Computed values

## (001) NaCl-type SnSe surface, 6.0 Å slab
BLYP results
valence band maximum below the vacuum level: 4.03 eV
experimental value: SnSe (orthorhombic (GeS-type, Pnma)): ionisation energy = 4.92 eV ((100) face, XPS secondary cut-off)

## (110) CdO surface [F-43m], 7.2 Å slab
PBE+D3 results
valence band maximum below the vacuum level: 5.69 eV